First-principles data

compound & space group & system & method & computed band gap [eV] & measured \\
\hline
ZrHf2O6 & C222 & - & mBJ & 6.41 & - \\
Al2O5Si & Cmcm & - & HSE06@PBE & 7.56 & Al2O5Si (Pnma): band gap = 9.1 eV (single crystal, XPS valence edge plus core-level electron energy loss onset) \\
Ge2N4Sn & I-42d & - & HSE06@PBE & 2.38 & - \\
Ba2CLi2S & P-6m2 & (11-20)-oriented surface, d_slab = 4.1 Å & DFT-r2SCAN & 0.00 & - \\
GeO16Si3Sn4 & Immm & - & RPBE & 1.89 & - \\
GeSiO4 & Cmmm & - & HSE06@PBE & 5.06 & - \\
bromellite (beryllium oxide) & - & (10-10)-oriented surface, d_slab = 7.0 Å & PBE0@PBE & 7.97 & bulk BeO (wurtzite, P63mc): band gap = 10.6 eV \\
Pb4S2SeTe & P2/m & - & DFT-PBEsol & 0.00 & - \\
ZrSiO4 & I41/amd & (110) surface, 9.4 Å film & PBE0@PBE & 7.04 & bulk ZrSiO4 (body-centred tetragonal, I41/amd): band gap = 6.5 eV (approximate experimental value) \\
RhPd & P-6m2 & - & r²SCAN+rVV10 & 0.00 & - \\
MoS3Se3W2 & Cm & 2D form, 1-layer & optB86b-vdW & 1.71 & - \\
ordered W0.5Mo0.5Se2 & C2/m & 2D form, 2L & DFT (LDA) & 1.11 & W0.5Mo0.5Se2 (monolayer, P63/mmc): optical gap = 1.57 eV (monolayer, 300 K, photoluminescence) \\